DFT results

crystal & space group & method & computed energy gap [eV] & measured \\
\hline
tetragonal BaC2 & I4/mmm & PBE0 & 3.60 & - \\
NbLi5O5 & C2/m & HSE06 & 4.63 & - \\
Zn7Mg13Sb4O28F4 & I-42m & HSE06 & 3.36 & - \\
BiBaO3 & P-1 & HSE06 & 1.29 & - \\
La13Ir3O24 & R-3 & HSE06 & 3.46 & - \\
RuB2-type OsB2 & - & r2SCAN+rVV10 & 0.00 & band gap = 0 eV (orthorhombic, metallic, no gap) \\
Hf4Ge7MoF32 & Pm & HSE06 & 3.77 & - \\
Be2SiO4 & I-42d & DD-r2SCANH & 10.23 & Be2SiO4 (R-3): band gap = 8.5 eV (single crystal, 300 K, estimate from VUV reflection and luminescence excitation spectra) \\
BaSrTi2O6 & R3m & HSE06 & 3.73 & Ba0.5Sr0.5TiO3 (alloy, Pm-3m): optical gap = 3.2 eV (film, spin-coated at 8000 rpm on Si(100), annealed 850 C, reflectance Tauc plot) \\
YMgAlGeO6 & P21/c & HSE06 & 5.55 & - \\
MoRu3 & P63/mmc & r2SCAN & 0.00 & - \\
Cd4Ti8N7 & P-3m1 & PBEsol & 0.00 & - \\
orthorhombic perovskite CoNaF3 & - & HSE06 & 5.09 & - \\
Na7O6P & Pna21 & HSE06 & 3.70 & - \\
Mn5Ge3 & P63/mcm & r2SCAN & 0.00 & band gap = 0 eV (metallic, no gap) \\
Pa3CsO2N4 & P21/m & HSE06 & 2.42 & - \\